DFT results

Formula & Symmetry & System & Functional & Remark & Result & experimental value \\
\hline
hexagonal chromium disilicide & - & - & DFT (PBE) & - & lattice constant a 4.406 Å; lattice constant c 6.362 Å & a = 4.422 Å \\
Ge2N4Si & No. 11 & (010) surface, thickness t = 7.6 Å & PET-OMAD-S (machine-learned potential) & - & surface energy 2.3 J/m² & - \\
Al2InSb3 & No. 119 & (100) surface, thickness t = 11.1 Å & DFT (PBEsol) & - & surface energy 0.6 J/m² & - \\
HfPt2Se3Te3 & No. 156 & - & optB88-vdW & doubtful: the average over energy may be far from the value at the Fermi level itself, and can even change the other way & density of states within about 0.4 eV of the Fermi level 0.248 states/eV per atom & - \\
theta-Al2O3 & C2/m & Zr substituting for Al (4-fold site), 1 in 12 & DFT (PBEsol) & doubtful: it includes the strain energy of another functional's geometry & substitution energy 2.3 eV & - \\
Co2NiSi6 & I4/mmm & - & DFT (PBEsol) & - & lattice constant a 3.763 Å; lattice constant c 15.99 Å; density 5.063 g/cm³; mean distance to the nearest neighbour 2.292 Å; shortest distance between two atoms 2.280 Å & - \\
CMoSiW & No. 156 & neutral W vacancy, 36-atom simulation cell, with respect to the elemental phases & DFT (PBEsol) & - & defect formation energy 3.2 eV & - \\
NiAg & P-6m2 & (11-20) surface, 8.2 Å film & DFT (PBE) & doubtful & spin polarisation near the Fermi level -61.67 % & - \\
ordered Ga0.5Al0.5N & - & (100)-oriented film, t_film ≈ 10 Å, surface ∥ parent {11-20}_hex, Sb replacing the outermost Al & HSE06@PBE & - & ionization potential 5.9 eV & - \\
AlSe4V & No. 10 & 2D slab, 2 ML & optB86b-vdW & - & spin polarisation near the Fermi level 29.82 %; largest spin moment on one atom 0.187 μB & - \\
CdP2 & I4122 & - & PET-OMAD-S (machine-learned potential) & - & highest zone-centre vibration of the computed cell 447.1 cm⁻¹ & - \\
Cu2MnGeS4 & Pmn21 & - & DFT (PBE) & - & volume 19 Å³ per atom & - \\
titanium diselenide & - & Sb at the Ti position in a sheet, +3% in-plane biaxial strain, 25% Sb doping & WC & - & density of states within about 0.4 eV of the Fermi level 0.358 states/eV per atom & - \\
ordered Si0.5Ge0.5 & No. 160 & Mn at the Si position (next to 1 Ge and 3 Si), 12.5% Mn doping, in-plane biaxial strain of +2.4%, (0001) orientation (pseudocubic {111}) & DFT (PBEsol) & - & lattice constant a 8.044 Å; lattice constant c 9.459 Å; mean distance from the doped site to its 4 nearest neighbours 2.397 Å; change in volume per atom -0.806 % & - \\
HfS2Se2Sn & No. 6 & - & DFT-LDA & - & energy of formation -1.0 eV per atom & - \\
mercury telluride & No. 216 & - & DFT (PBE) & - & lattice constant a 6.657 Å; density 7.389 g/cm³; mean distance to the nearest neighbour 2.883 Å; shortest distance between two atoms 2.883 Å & a = 6.46 Å, density 8.079 g/cm³ (single crystal, 290 K) \\